Simulation summary

crystal	symmetry	case	functional	result	observed
Co-Ga-Al compound Co4Ga3Al	P4/mmm	(110) facet, slab thickness = 10.0 Å	DFT-r2SCAN	density of states N(E) averaged over approximately E_F ± 0.2 eV 0.549 states/eV per atom	-
Zr2MoGe2 (zirconium molybdenum germanide)	P4/mbm	-	DFT-PBEsol	atomic volume 17.4 Å3/atom	-
BaIrGaO6 (barium iridium gallium oxide)	P312	(11-20) facet, slab thickness = 5.2 Å	DFT (LDA)	CBM depth below vacuum 5.13 eV	-
Pd-Ag compound Pd7Ag5	Pmm2	Pt dopant on a Pd site (PtPd) (site 1 of 5), substitution level 1/21	DFT-HSE06	density of states N(E) averaged over approximately E_F ± 0.4 eV 0.496 states/eV per atom	-
SrCa8Bi6	R-3	-	DFT-PBEsol	lowest optical phonon frequency at Γ (imaginary shown as negative) 39.54 cm^-1	-
3C-SiC	F-43m	Te substituting for Si, 1 in 16	DFT-r2SCAN	lattice parameter a 4.395 Å; average distance from the dopant site to its 4 nearest neighbors 2.088 Å; relative change in volume per atom 2.718 %	-
Cu2ZnSnSe4 (copper zinc tin selenide)	I-42m	Zr dopant on a Cu site (ZrCu), substitution level 1/10	DFT-HSE06	calculated largest energy gap near the Fermi level 0.425 eV; calculated highest occupied to lowest unoccupied eigenvalue gap 0.000 eV	undoped Cu2ZnSnSe4 (kesterite, I-4): band gap 1.0 eV (approximate value)
Nb-Cr-Ru compound Nb2CrRu	P4/mmm	(110) facet, slab thickness = 8.7 Å	PBEsol+DMFT	calculated E_g 0.00 eV	-
CaBiO3 (calcium bismuth oxide)	R3	-	DFT-HSE06	calculated largest energy gap near the Fermi level 3.195 eV; calculated highest occupied to lowest unoccupied eigenvalue gap 3.195 eV	-
IrAl2O6 (iridium aluminum oxide)	P42/mnm	Hg dopant on an Al site (HgAl), substitution level 1/8	r2SCAN+SOC	substitutional energy 9.28 eV	-
Co-Ga-Sn compound Co4Ga3Sn	R-3m	-	DFT-PBEsol	density of states N(E) averaged over approximately E_F ± 0.4 eV 0.579 states/eV per atom; spin polarization ratio near the Fermi energy 10.58 %; maximum spin magnetic moment on a single atom 0.595 μB	-
Zn3Ta2O8 (zinc tantalum oxide)	C2/c	Se dopant on a Zn site (SeZn) (site 1 of 2), substitution level 1/6	DFT-r2SCAN	lattice parameter a 9.131 Å; cell parameter along the b axis 8.563 Å; c lattice constant 9.403 Å; average distance from the dopant site to its 4 nearest neighbors 2.234 Å; relative change in volume per atom 4.059 %	-
K-Au-Sn compound KAu3Sn3	Pmmn	(100) facet, slab thickness = 11.6 Å	DFT-PBEsol	surface energy 0.55 J/m2	-
K2MnGeF6	R-3	-	DFT-r2SCAN	formation energy per atom -2.70 eV/atom	-
LaAgCdP2 (lanthanum silver cadmium phosphide)	P3m1	neutral P vacancy (VP) (next to 3 Ag, 1 Cd and 3 La), 45-atom cell, chemical potentials of the pure elements	PET-OMat-S+D3(BJ) (machine-learned potential)	E_f 2.08 eV	-
post-perovskite MgGeO3	Cmcm	In substituting for Ge, 8.33% In	HSE12s	calculated largest energy gap near the Fermi level 4.577 eV; calculated highest occupied to lowest unoccupied eigenvalue gap 0.218 eV; net μ_spin per cell 1 μB; maximum spin magnetic moment on a single atom 0.192 μB	undoped MgGeO3 (Pbca): optical gap 5.68 eV (polycrystal, 295 K, diffuse reflectance)